compound  symmetry  case  method  result  experimental value
KLiMnCl6  P312  -  MACE-MPA-0 (machine-learned potential)  formation energy from the elements -1.45 eV atom⁻¹  -
SnBaO3  P4/mmm  keeping the BaTiO3 lattice  HSE06  calculated direct gap Eg,dir 4.470 eV  unstrained SnBaO3 (cubic perovskite, Pm-3m): smallest direct gap 3.1 eV (single crystal, optical transmission)
InCo2  P6_3/mmc  -  r2SCAN  density of states within about 0.2 eV of the Fermi energy 0.921 states/eV per atom; spin polarization near EF -69.72 %; largest local spin magnetic moment μ_spin 1.988 Bohr magnetons  -
Ba4Pt  Pm-3m  -  r2SCAN-L  density of states within about 0.2 eV of the Fermi energy 0.789 states/eV per atom  -
ordered PbS0.5Se0.25Te0.25  I-42m  keeping the Hg4S2SeTe lattice  r2SCAN  density of states within about 0.2 eV of the Fermi energy 0.221 states/eV per atom  -
In4Fe3Mn2  P-3m1  P = 12 GPa  PBEsol  density of states within about 0.2 eV of the Fermi energy 0.633 states/eV per atom; spin polarization near EF -19.17 %; largest local spin magnetic moment μ_spin 2.888 Bohr magnetons  -
MnPtPd2  P4/mmm  -  SevenNet-l3i5 (machine-learned potential)  bulk modulus B 168 GPa  -
ordered Hf0.25Zr0.25Ti0.5Se2  -  atomically thin sheet  LDA  WF 5.57 eV  -